Relaxed structures from a DFT study of Co on Zn's site in ZnO (P63mc)

They can include metastable forms and reference structures, such as a clean host or a free molecule. Learned potentials proposed many of the starting structures, and made any amorphous part.

A periodic cell (CoO36Zn35, net moment 3 μB), relaxed in HSE06:
72
Lattice="9.7064 0 0 4.8532 8.406 0 0 0 10.4233" pbc="T T T"
Zn 3.244 1.871 0
Zn 6.478 1.872 -0.001
Zn 4.858 4.671 0
Zn 9.714 7.474 0
O 3.243 1.869 1.978
O 6.474 1.87 1.977
O 9.712 1.867 1.981
O 4.858 4.67 1.978
O 8.092 4.671 1.975
O 11.329 4.671 1.976
O 6.477 7.47 1.976
O 9.712 7.473 1.977
O 12.947 7.47 1.976
Zn 1.622 0.932 2.597
Zn 4.857 0.933 2.604
Zn 8.092 0.933 2.596
Zn 3.238 3.736 2.604
Zn 6.474 3.736 2.603
Zn 9.709 3.735 2.598
Zn 4.857 6.537 2.603
Zn 8.093 6.537 2.603
Zn 11.328 6.537 2.603
O 1.622 0.936 4.579
O 4.859 0.936 4.583
O 8.096 0.936 4.578
O 3.24 3.737 4.583
O 6.477 3.738 4.582
O 9.711 3.735 4.578
O 4.86 6.538 4.582
O 8.096 6.54 4.581
O 11.331 6.538 4.582
Zn 3.241 1.87 5.21
Zn 6.48 1.871 5.209
Zn 9.714 1.87 5.215
Zn 4.86 4.672 5.209
Zn 8.097 4.674 5.207
Zn 11.329 4.671 5.209
Zn 6.48 7.475 5.208
Zn 9.715 7.475 5.209
Zn 12.95 7.475 5.208
O 3.24 1.868 7.189
O 6.477 1.868 7.188
O 9.712 1.868 7.192
O 4.857 4.669 7.188
O 8.093 4.67 7.186
O 11.327 4.67 7.187
O 6.477 7.472 7.187
O 9.712 7.473 7.187
O 12.947 7.472 7.187
Zn 1.623 0.931 7.815
Zn 4.857 0.934 7.812
Zn 8.091 0.932 7.815
Zn 3.237 3.735 7.813
Zn 6.473 3.736 7.812
Zn 9.707 3.736 7.814
Zn 4.857 6.536 7.811
Zn 8.093 6.537 7.811
Zn 11.328 6.537 7.812
O 1.629 0.932 9.793
O 4.86 0.935 9.793
O 8.09 0.932 9.793
O 3.24 3.737 9.793
O 6.474 3.738 9.791
O 9.712 3.742 9.792
O 4.86 6.537 9.791
O 8.096 6.539 9.79
O 11.331 6.54 9.792
Co 9.714 1.871 10.418
Zn 8.092 4.673 10.422
Zn 11.331 4.674 10.422
Zn 6.478 7.47 10.422
Zn 12.952 7.472 10.421

A periodic cell (CoO36Zn35, charge +3), relaxed in HSE06:
72
Lattice="9.7064 0 0 4.8532 8.406 0 0 0 10.4233" pbc="T T T"
Zn 3.315 1.93 0.018
Zn 6.394 1.928 0.017
Zn 7.99 4.715 0.023
Zn 11.418 4.709 0.019
Zn 6.461 7.362 0.022
Zn 12.954 7.374 0.017
Zn 9.707 7.474 0.019
O 9.707 1.864 1.688
O 3.233 1.871 1.952
O 6.472 1.872 1.952
O 4.853 4.67 1.955
O 8.085 4.666 1.954
O 11.329 4.664 1.952
O 6.467 7.47 1.954
O 9.707 7.47 1.98
O 12.947 7.469 1.952
Zn 1.722 0.873 2.625
Zn 4.852 0.924 2.619
Zn 7.976 0.868 2.629
Zn 3.249 3.741 2.622
Zn 6.456 3.741 2.623
Zn 9.707 3.861 2.627
Zn 4.853 6.521 2.624
Zn 8.096 6.541 2.622
Zn 11.317 6.539 2.619
O 1.613 0.938 4.552
O 4.855 0.94 4.58
O 8.096 0.938 4.553
O 3.236 3.737 4.582
O 6.479 3.735 4.582
O 9.708 3.731 4.552
O 4.856 6.544 4.583
O 8.088 6.536 4.583
O 11.331 6.535 4.581
Zn 3.247 1.877 5.202
Zn 6.464 1.877 5.206
Zn 9.708 1.869 5.172
Zn 4.858 4.672 5.196
Zn 8.082 4.676 5.209
Zn 11.337 4.674 5.206
Zn 6.474 7.463 5.205
Zn 9.711 7.474 5.198
Zn 12.945 7.461 5.205
O 3.223 1.86 7.203
O 6.477 1.859 7.206
O 9.704 1.864 7.166
O 4.853 4.669 7.177
O 8.098 4.665 7.21
O 11.311 4.663 7.207
O 6.471 7.482 7.206
O 9.705 7.471 7.178
O 12.938 7.481 7.205
Zn 1.611 0.936 7.683
Zn 8.089 0.934 7.685
Zn 9.705 3.727 7.688
Zn 4.85 0.92 7.777
Zn 3.245 3.741 7.774
Zn 6.458 3.74 7.775
Zn 4.851 6.525 7.774
Zn 8.099 6.543 7.78
Zn 11.31 6.542 7.778
O 4.854 0.932 9.783
O 3.233 3.735 9.765
O 6.476 3.735 9.766
O 4.854 6.544 9.766
O 8.096 6.541 9.782
O 11.322 6.539 9.784
O 1.399 1.074 9.874
O 8.309 1.063 9.874
O 9.716 3.476 9.868
Co 9.705 1.87 10.418
Zn 4.854 4.67 10.411

A periodic cell (CoO36Zn35, charge +3), relaxed in DD-RSH-CAM with forces of up to 0.27 eV/Å left:
72
Lattice="9.7064 0 0 4.8532 8.406 0 0 0 10.4233" pbc="T T T"
Zn 3.314 1.933 0.028
Zn 6.395 1.933 0.025
Co 9.701 1.87 0.03
Zn 7.994 4.709 0.023
Zn 11.42 4.707 0.022
Zn 6.455 7.374 0.026
Zn 12.959 7.375 0.023
Zn 9.709 7.47 0.013
O 9.702 1.87 1.7
O 4.852 4.668 1.947
O 3.235 1.874 1.962
O 6.469 1.879 1.958
O 8.083 4.668 1.955
O 11.333 4.669 1.955
O 6.465 7.473 1.961
O 9.704 7.471 1.975
O 12.951 7.466 1.958
Zn 1.719 0.876 2.622
Zn 4.854 0.923 2.617
Zn 7.965 0.865 2.628
Zn 3.252 3.747 2.626
Zn 6.453 3.748 2.626
Zn 9.707 3.883 2.627
Zn 4.854 6.514 2.623
Zn 8.095 6.544 2.618
Zn 11.316 6.545 2.617
O 1.613 0.937 4.559
O 4.857 0.935 4.58
O 8.093 0.935 4.559
O 3.233 3.737 4.586
O 6.475 3.737 4.587
O 9.707 3.735 4.556
O 4.854 6.54 4.582
O 8.091 6.535 4.581
O 11.325 6.537 4.582
Zn 9.704 1.873 5.138
Zn 3.256 1.878 5.188
Zn 6.456 1.879 5.198
Zn 4.854 4.671 5.204
Zn 8.076 4.68 5.205
Zn 11.34 4.681 5.204
Zn 6.473 7.449 5.188
Zn 9.708 7.473 5.206
Zn 12.943 7.452 5.198
O 9.707 1.865 7.143
O 3.233 1.864 7.193
O 6.478 1.862 7.201
O 4.853 4.666 7.181
O 8.1 4.661 7.205
O 11.313 4.661 7.204
O 6.472 7.471 7.193
O 9.707 7.47 7.187
O 12.942 7.476 7.201
Zn 1.617 0.93 7.577
Zn 8.094 0.933 7.627
Zn 9.706 3.723 7.653
Zn 4.853 0.921 7.788
Zn 3.244 3.74 7.782
Zn 6.461 3.74 7.782
Zn 4.853 6.522 7.781
Zn 8.099 6.539 7.789
Zn 11.314 6.539 7.788
O 4.853 0.935 9.791
O 3.232 3.732 9.773
O 6.478 3.733 9.772
O 4.855 6.544 9.772
O 8.088 6.541 9.789
O 11.328 6.538 9.789
O 1.368 1.082 9.929
O 8.336 1.074 9.917
O 9.72 3.444 9.897
Zn 4.856 4.67 10.402

A periodic cell (CoO36Zn35, charge +2, net moment 5 μB), relaxed in DD-RSH-CAM:
72
Lattice="9.7064 0 0 4.8532 8.406 0 0 0 10.4233" pbc="T T T"
Zn 3.29 1.906 0.015
Zn 6.431 1.905 0.015
Co 9.715 1.871 0.005
Zn 8.042 4.697 0.014
Zn 11.386 4.695 0.015
Zn 6.473 7.414 0.014
Zn 12.956 7.415 0.014
Zn 9.714 7.474 0.015
O 9.709 1.866 1.785
O 3.235 1.87 1.967
O 6.479 1.871 1.967
O 4.857 4.67 1.964
O 8.093 4.665 1.966
O 11.328 4.664 1.966
O 6.471 7.474 1.966
O 9.711 7.472 1.984
O 12.951 7.474 1.966
Zn 1.684 0.897 2.622
Zn 4.857 0.93 2.618
Zn 8.028 0.896 2.624
Zn 3.249 3.741 2.623
Zn 6.465 3.741 2.623
Zn 9.71 3.807 2.621
Zn 4.857 6.526 2.622
Zn 8.096 6.539 2.617
Zn 11.325 6.538 2.617
O 1.618 0.938 4.568
O 4.86 0.938 4.587
O 8.1 0.938 4.57
O 3.239 3.736 4.591
O 6.481 3.736 4.591
O 9.713 3.731 4.568
O 4.86 6.544 4.59
O 8.094 6.539 4.586
O 11.333 6.539 4.586
Zn 3.249 1.874 5.21
Zn 6.471 1.874 5.211
Zn 9.713 1.87 5.191
Zn 4.86 4.672 5.206
Zn 8.089 4.676 5.211
Zn 11.337 4.676 5.21
Zn 6.478 7.466 5.211
Zn 9.714 7.474 5.209
Zn 12.949 7.465 5.211
O 3.231 1.863 7.206
O 6.483 1.863 7.207
O 9.71 1.867 7.184
O 4.857 4.669 7.188
O 8.101 4.665 7.206
O 11.32 4.665 7.205
O 6.475 7.481 7.206
O 9.711 7.472 7.191
O 12.946 7.48 7.206
Zn 1.62 0.934 7.737
Zn 8.094 0.934 7.738
Zn 9.711 3.733 7.737
Zn 4.857 0.926 7.798
Zn 3.246 3.739 7.797
Zn 6.468 3.74 7.797
Zn 4.857 6.529 7.797
Zn 8.099 6.541 7.798
Zn 11.322 6.541 7.798
O 4.859 0.936 9.796
O 3.237 3.735 9.787
O 6.484 3.735 9.788
O 4.861 6.547 9.788
O 8.097 6.54 9.795
O 11.331 6.539 9.796
O 1.47 1.026 9.854
O 8.248 1.025 9.858
O 9.714 3.558 9.854
Zn 4.861 4.672 10.413

A periodic cell (CoO36Zn35, charge +1, net moment 4 μB), relaxed in DD-RSH-CAM:
72
Lattice="9.7064 0 0 4.8532 8.406 0 0 0 10.4233" pbc="T T T"
Zn 3.267 1.892 0.006
Zn 6.451 1.89 0.01
Zn 8.086 4.681 -0.001
Zn 11.363 4.682 0.006
Zn 12.953 7.439 0.01
Zn 9.716 7.475 0.008
O 9.691 1.858 1.86
O 3.229 1.868 1.973
O 6.47 1.867 1.976
O 4.859 4.67 1.972
O 8.095 4.665 1.966
O 11.323 4.661 1.973
O 6.472 7.476 1.966
O 9.709 7.47 1.981
O 12.944 7.467 1.976
Zn 1.631 0.922 2.605
Zn 4.849 0.931 2.612
Zn 8.058 0.913 2.613
Zn 3.244 3.738 2.609
Zn 6.471 3.737 2.61
Zn 9.705 3.75 2.606
Zn 4.857 6.533 2.61
Zn 8.091 6.537 2.606
Zn 11.322 6.532 2.612
O 1.613 0.941 4.571
O 4.858 0.938 4.588
O 8.099 0.938 4.577
O 3.242 3.738 4.585
O 6.481 3.736 4.587
O 9.712 3.726 4.571
O 4.86 6.543 4.587
O 8.092 6.538 4.583
O 11.332 6.537 4.588
Zn 3.241 1.872 5.205
Zn 6.475 1.871 5.211
Zn 9.709 1.868 5.216
Zn 4.862 4.673 5.204
Zn 8.096 4.673 5.207
Zn 11.333 4.67 5.205
Zn 6.478 7.474 5.206
Zn 9.713 7.474 5.204
Zn 12.948 7.471 5.211
O 3.235 1.866 7.195
O 6.482 1.862 7.203
O 9.706 1.865 7.205
O 4.862 4.671 7.187
O 8.101 4.668 7.197
O 11.325 4.666 7.195
O 6.478 7.479 7.197
O 9.712 7.472 7.188
O 12.945 7.479 7.203
Zn 1.625 0.934 7.781
Zn 4.855 0.929 7.803
Zn 8.088 0.93 7.794
Zn 3.247 3.739 7.804
Zn 6.474 3.738 7.804
Zn 9.713 3.738 7.781
Zn 4.859 6.535 7.805
Zn 8.097 6.54 7.802
Zn 11.324 6.537 7.803
O 4.86 0.936 9.794
O 1.548 1.009 9.817
O 9.739 3.635 9.819
O 3.249 3.741 9.789
O 6.491 3.738 9.79
O 8.098 6.541 9.793
O 11.331 6.539 9.794
O 4.868 6.55 9.79
O 8.168 0.976 9.855
Co 9.703 1.864 10.408
Zn 4.87 4.677 10.418
Zn 6.481 7.461 10.422

A periodic cell (CoO36Zn35, net moment 3 μB), relaxed in DD-RSH-CAM:
72
Lattice="9.7064 0 0 4.8532 8.406 0 0 0 10.4233" pbc="T T T"
O 3.238 1.867 1.975
O 6.477 1.867 1.976
O 9.71 1.867 1.989
O 4.857 4.67 1.975
O 8.093 4.668 1.977
O 11.327 4.668 1.976
O 6.474 7.473 1.976
O 9.711 7.471 1.975
O 12.947 7.473 1.976
Zn 1.621 0.933 2.609
Zn 4.857 0.934 2.601
Zn 8.092 0.933 2.609
Zn 3.239 3.734 2.602
Zn 6.474 3.735 2.603
Zn 9.71 3.735 2.609
Zn 4.857 6.537 2.603
Zn 8.092 6.537 2.602
Zn 11.328 6.537 2.601
O 1.626 0.935 4.589
O 4.861 0.936 4.581
O 8.095 0.935 4.59
O 3.243 3.739 4.582
O 6.477 3.739 4.583
O 9.714 3.739 4.59
O 4.86 6.539 4.583
O 8.096 6.54 4.582
O 11.331 6.54 4.581
Zn 3.244 1.871 5.205
Zn 6.478 1.871 5.206
Zn 9.714 1.87 5.211
Zn 4.86 4.672 5.207
Zn 8.095 4.673 5.207
Zn 11.333 4.673 5.206
Zn 6.479 7.473 5.206
Zn 9.714 7.475 5.205
Zn 12.949 7.473 5.206
O 3.241 1.868 7.185
O 6.473 1.869 7.186
O 9.71 1.867 7.195
O 4.856 4.669 7.188
O 8.091 4.67 7.187
O 11.33 4.671 7.186
O 6.475 7.469 7.186
O 9.71 7.471 7.185
O 12.946 7.469 7.186
Zn 1.627 0.93 7.812
Zn 4.856 0.932 7.812
Zn 8.086 0.929 7.811
Zn 3.239 3.735 7.814
Zn 6.473 3.735 7.814
Zn 9.71 3.741 7.812
Zn 4.857 6.536 7.814
Zn 8.093 6.538 7.813
Zn 11.327 6.537 7.813
O 1.638 0.928 9.79
O 4.86 0.934 9.792
O 8.082 0.928 9.79
O 3.242 3.738 9.796
O 6.479 3.737 9.796
O 9.713 3.753 9.79
O 4.86 6.541 9.796
O 8.098 6.541 9.793
O 11.329 6.54 9.793
Zn 3.247 1.869 10.416
Zn 6.473 1.868 10.417
Co 9.713 1.869 10.414
Zn 4.861 4.672 10.418
Zn 8.095 4.678 10.418
Zn 11.332 4.677 10.417
Zn 6.482 7.47 10.418
Zn 9.715 7.475 10.417
Zn 12.945 7.471 10.417

A periodic cell (CoO36Zn35, charge +3, net moment 4 μB), relaxed in DD-RSH-CAM:
72
Lattice="9.7064 0 0 4.8532 8.406 0 0 0 10.4233" pbc="T T T"
Zn 3.291 1.915 0.02
Zn 6.431 1.907 0.021
Co 9.708 1.865 0.005
Zn 11.395 4.691 0.021
Zn 12.957 7.412 0.024
Zn 9.723 7.479 0.005
O 9.708 1.866 1.786
O 3.235 1.871 1.969
O 6.481 1.871 1.973
O 4.859 4.67 1.966
O 8.098 4.659 1.953
O 11.329 4.662 1.97
O 6.468 7.482 1.953
O 9.717 7.477 1.986
O 12.951 7.475 1.975
Zn 8.098 6.541 2.452
Zn 1.682 0.904 2.613
Zn 4.856 0.941 2.595
Zn 8.029 0.897 2.623
Zn 3.252 3.741 2.614
Zn 6.465 3.743 2.598
Zn 9.715 3.801 2.612
Zn 4.859 6.524 2.601
Zn 11.332 6.531 2.597
O 7.942 6.451 4.521
O 4.852 0.947 4.581
O 8.095 0.934 4.574
O 1.616 0.95 4.565
O 3.247 3.74 4.587
O 9.72 3.723 4.564
O 6.49 3.755 4.578
O 4.878 6.539 4.577
O 11.331 6.524 4.579
Zn 3.236 1.89 5.221
Zn 6.483 1.899 5.205
Zn 9.708 1.867 5.205
Zn 4.859 4.674 5.211
Zn 11.345 4.658 5.22
Zn 12.972 7.454 5.199
Zn 8.111 4.549 5.271
Zn 6.368 7.551 5.271
Zn 9.963 7.62 5.312
O 3.228 1.861 7.205
O 6.474 1.856 7.191
O 9.705 1.864 7.191
O 4.859 4.671 7.182
O 8.106 4.662 7.221
O 11.317 4.664 7.205
O 6.474 7.487 7.22
O 9.706 7.469 7.194
O 12.935 7.474 7.191
Zn 8.087 0.928 7.732
Zn 1.618 0.949 7.763
Zn 4.847 0.946 7.825
Zn 3.248 3.74 7.8
Zn 6.454 3.731 7.807
Zn 9.722 3.724 7.762
Zn 4.843 6.523 7.809
Zn 8.089 6.536 7.818
Zn 11.334 6.522 7.826
O 4.859 0.936 9.804
O 3.238 3.735 9.782
O 6.478 3.729 9.783
O 4.853 6.544 9.784
O 8.098 6.541 9.808
O 11.331 6.537 9.804
O 1.47 1.027 9.859
O 8.244 1.021 9.857
O 9.714 3.556 9.859
Zn 4.858 4.671 10.415
Zn 8.039 4.681 10.416
Zn 6.457 7.419 10.417

A periodic cell (CoO36Zn35, charge +3, net moment 4 μB), relaxed in HSE06 with forces of up to 0.27 eV/Å left:
72
Lattice="9.7064 0 0 4.8532 8.406 0 0 0 10.4233" pbc="T T T"
Zn 3.284 1.903 0.004
Zn 6.426 1.901 0.004
Zn 8.039 4.696 0.002
Zn 11.379 4.695 0.004
Zn 6.469 7.416 0.001
Zn 12.948 7.417 0.003
Zn 9.709 7.474 0.006
O 9.704 1.865 1.8
O 3.227 1.868 1.96
O 6.476 1.868 1.96
O 4.852 4.669 1.96
O 8.089 4.662 1.958
O 11.321 4.661 1.96
O 6.466 7.475 1.957
O 9.703 7.468 1.979
O 12.946 7.474 1.96
Zn 1.673 0.901 2.61
Zn 4.852 0.931 2.598
Zn 8.031 0.9 2.612
Zn 3.244 3.74 2.601
Zn 6.462 3.74 2.599
Zn 9.706 3.798 2.61
Zn 4.854 6.527 2.598
Zn 8.09 6.538 2.599
Zn 11.322 6.537 2.597
O 1.609 0.937 4.564
O 4.853 0.94 4.577
O 8.096 0.937 4.566
O 3.236 3.736 4.58
O 6.476 3.736 4.579
O 9.706 3.727 4.564
O 4.857 6.543 4.579
O 8.072 6.528 4.574
O 11.33 6.535 4.577
Zn 3.24 1.871 5.203
Zn 6.469 1.871 5.205
Zn 9.705 1.867 5.198
Zn 4.856 4.671 5.194
Zn 8.088 4.673 5.204
Zn 11.329 4.671 5.204
Zn 6.475 7.47 5.204
Zn 9.723 7.481 5.201
Zn 12.944 7.469 5.205
O 3.228 1.862 7.19
O 6.478 1.863 7.191
O 9.705 1.866 7.186
O 4.855 4.671 7.167
O 8.098 4.666 7.189
O 11.316 4.666 7.19
O 6.473 7.482 7.189
O 9.708 7.472 7.171
O 12.941 7.479 7.19
Zn 1.617 0.935 7.747
Zn 8.085 0.931 7.745
Zn 9.707 3.733 7.746
Zn 4.85 0.927 7.796
Zn 3.241 3.738 7.791
Zn 6.461 3.738 7.794
Zn 4.851 6.527 7.794
Zn 8.095 6.54 7.792
Zn 11.317 6.537 7.796
O 4.854 0.932 9.783
O 1.485 1.016 9.84
O 8.218 1.01 9.84
O 9.711 3.579 9.839
O 3.231 3.734 9.771
O 6.48 3.734 9.773
O 4.855 6.547 9.773
O 8.094 6.541 9.778
O 11.323 6.539 9.782
Co 9.705 1.867 10.419
Zn 4.855 4.671 10.405
